Simulation summary

Mg₅O₆Zn (space group C2/m), (1 0 0)-oriented surface, slab thickness = 6.3 Å by RPBE → electron affinity χ 1.33 eV
FeO₃Sb (space group R3m), neutral vacancy on the O sublattice, 30 atoms per supercell by DFT-PBEsol (remark: doubtful) → net μ_spin per cell 0.481 μ_B, highest spin moment of any atom 3.608 μ_B
InGa3Se4 (space group P21/m), sheet, 2 layers by r2SCAN+D4 → electron affinity χ 4.04 eV
AgCuSn, film with its surfaces parallel to the (001) planes, ca. 13 Å thick, outermost tin exchanged for gold by r2SCAN+D3(BJ) → DOS near E_F (about ±0.2 eV) 0.378 states/eV per atom
trigonal tellurium (space group P3₂21), (0001)-oriented surface, slab thickness = 17.9 Å by DFT-PBEsol (remark: doubtful: it includes the strain energy of another functional's geometry) → surface formation energy 0.47 J/m²
In3Se2S (space group Cm), sheet, 1 layer by PET-OMAD-S+D3(BJ) (machine-learned potential) → enthalpy of formation -0.38 eV per atom
cubic BaZrO3 (space group Pm-3m) by rigid-ion Morse (force field) → bulk modulus 181 GPa
Li₂Si (space group R3̄m), neutral vacancy on the Si sublattice, in the silicon-rich limit, using a cell of 24 atoms by DFT-PBE (remark: doubtful: it includes the strain energy of another functional's geometry) → E_form 1.12 eV
lithium cuprate (space group Immm) by PBEsol+D3(BJ) → highest spin moment of any atom 0.547 μ_B; vs expt.: ordered moment = 0.96 μB (orthorhombic Immm, for Cu, powder neutron diffraction)
Sc4InN5 (space group I4/m) by BLYP → theoretical largest gap near E_F 1.037 eV, theoretical energy gap between occupied and unoccupied states 1.037 eV
Si₂TiZr (space group Pmn2₁), (1 0 0)-oriented surface, slab thickness = 5.6 Å by DFT-PBEsol → surface formation energy 2.08 J/m²
O₄SiW (space group I4̄m2), Sb substituting for W, sublattice concentration 1/4 by DFT-PBEsol (remark: doubtful) → theoretical largest gap near E_F 0.927 eV
GeO₁₂Si₂Sn₃ (space group P1) by WC (remark: doubtful: it includes the strain energy of another functional's geometry) → enthalpy of formation -1.86 eV per atom
marcasite-type iron diselenide (space group Pnnm) by WC (remark: doubtful) → theoretical largest gap near E_F 0.313 eV, theoretical energy gap between occupied and unoccupied states 0.313 eV; vs expt.: band gap = 0.9 eV
SiTa (space group P6₃/mmc), (0001)-oriented surface, slab thickness = 19.7 Å by DFT-PBE (remark: doubtful: it includes the strain energy of another functional's geometry) → surface formation energy 1.21 J/m²
CaCuF₄ (space group I4/mcm), neutral vacancy on the Cu sublattice, 24 atoms per supercell by DFT-PBE → net μ_spin per cell 1 μ_B, highest spin moment of any atom 0.415 μ_B
SnSSe (space group C2/m), sheet, 1 layer by DFT (LDA) → energy of cleavage 0.23 J/m²
gallium phosphide, (1 1 0)-oriented surface, slab thickness = 7.7 Å by DFT-PBEsol → electron affinity χ 4.24 eV; vs expt.: electron affinity = 3.45 eV (single crystal, (110) face, cleaved surface, approximate preliminary value, photoemission)
Au (space group Fm-3m), Pt substituting for Au, 1 in 27 by DFT-PBEsol → a 4.073 Å, mean dopant-site bond length (CN = 12) 2.868 Å, atomic volume change ΔΩ/Ω_0 -0.493 %
Hf₅N₇TiZr (space group R3m), Bi substituting for Hf (site 5 of 5), 6.67% Bi substitution by DFT (r2SCAN) → DOS near E_F (about ±0.4 eV) 0.308 states/eV per atom
tetragonal scheelite BVO by hybrid DFT (HSE06) → theoretical bandgap 3.25 eV
In₃S₄Sb₃SeTe₄ (space group Cm) by MACE-MPA-0+D3(BJ) (machine-learned potential) → v_t (polycrystal) 1.407 km/s, Debye temperature derived from elastic moduli 156.6 K
NbSSe (space group P6₃mc), two-dimensional crystal, 4L by DFT-PBE (remark: doubtful) → work function 5.86 eV
GeScSiV (space group Pmc2₁), (0 1 0)-oriented surface, slab thickness = 15.2 Å by DFT-PBEsol → ⟨d_NN⟩ 2.514 Å, separation of the film's two opposite outermost atomic planes 14.49 Å, min. internuclear distance 2.390 Å
AlAs₄GaIn₂ (space group Cm) by DFT-PBE → a 7.301 Å, cell length b 4.218 Å, cell parameter along the c axis 14.01 Å, volumetric mass density 4.892 g/cc, ⟨d_NN⟩ 2.533 Å, average distance from As to its 4 nearest neighbors 2.586 Å
dhcp aluminum by MEAM (force field) → volume per atom 16.6 Å^3/atom; vs expt.: Al (Fm-3m): volume = 16.41 Å³/atom (diffraction)
BaCdFP (space group P4/nmm), (1 0 0)-oriented surface, slab thickness = 4.3 Å by BLYP → electron affinity χ 2.05 eV
SSn₂Te (space group R3̄m), (112̄0)-oriented surface, slab thickness = 8.5 Å by PW91 (remark: doubtful: it includes the strain energy of another functional's geometry) → surface formation energy 0.15 J/m²
3R-molybdenum diselenide, two-dimensional crystal, 2L by r2SCAN+rVV10 (remark: doubtful) → electron affinity χ 3.99 eV
Co₃Mo (space group Pm3̄m), (1 1 1)-oriented surface, slab thickness = 6.1 Å by DFT (r2SCAN) (remark: doubtful) → DOS near E_F (about ±0.2 eV) 1.051 states/eV per atom, spin polarization near the Fermi level -47.82 %, highest spin moment of any atom 1.113 μ_B
Cs3BrI2 (space group Cmmm) by HSE06+D3(BJ) → theoretical largest gap near E_F 4.995 eV, theoretical energy gap between occupied and unoccupied states 4.995 eV
MnO₄V (space group Cmmm), (1 0 0)-oriented surface, slab thickness = 9.4 Å by DFT-PBEsol → ⟨d_NN⟩ 1.836 Å, separation of the film's two opposite outermost atomic planes 8.792 Å, min. internuclear distance 1.726 Å